We ran PW91 on Sn2AuNi [P-3m1] and found that its DOS near EF (about ±0.2 eV) is 0.474 states/eV per atom and its mean Fermi speed is 7.121 10⁵ m/s.

We ran r2SCAN on ordered In0.75Al0.25N [Pm] ((001)-plane biaxial strain: -3%) and found that its electron effective mass m* is 0.12 m_0.

We ran PBE+D4 on C [Fd-3m] (-1% biaxial strain in the (001) plane) and found that its volume per atom is 5.5 A^3/atom. Measurements on unstrained C (Fd-3m) find a volume of 5.67 Å³/atom (323 K, diffraction).

We ran PBEsol on VWN2 [R-3m] (remark: doubtful) and found that its volume per atom is 9.3 A^3/atom.

We ran r2SCAN on CaPd5 [P6/mmm] (+1.6% biaxial strain in the (0001) plane, other dimensions held) and found that its DOS near EF (about ±0.2 eV) is 0.864 states/eV per atom, its elastic strain energy is 7.529 meV per atom and its average of the two in-plane principal stresses (tension taken as positive) is 4.005 GPa.

We ran PBEsol on TiBi2MgO6 [R-3] ((0001)-plane biaxial strain: +0.5%) and found that its elastic strain energy is 0.422 meV per atom and its average of the two in-plane principal stresses (tension taken as positive) is 1.334 GPa.

We ran AM05 on 1T-lithium vanadium disulfide (remark: not the ground state; doubtful: it relaxed to a cell whose proportions differ from the given one's by over 8%) and found that its theoretical energy gap is 0.00 eV.

We ran WC on CuAg2Co [Pmm2] (3 GPa) and found that its magnetization M is 0.40 Bohr magnetons per atom.

We ran PBEsol on titanium orthosilicate (TiSiO4) [C2] ((001)-plane biaxial strain: +2%) and found that its theoretical energy gap is 3.77 eV.

When a sheet of PdTa2S6 is calculated with PBE, the DOS near EF (about ±0.2 eV) is 0.128 states/eV per atom.

We ran WC on a sheet of GaAsP2 (remark: doubtful) and found that its E_vac − E_CBM is 5.28 eV.

We ran PBE on TaLi2PO6 [R-3] and found that its volumetric mass density is 5.859 g/cc, its mean nearest-neighbour (NN) spacing is 1.802 Å, its unit cell dimension a is 4.934 Å, its lattice parameter c is 12.98 Å and its ⟨d⟩ from the P site to its 6 NNs is 1.721 Å.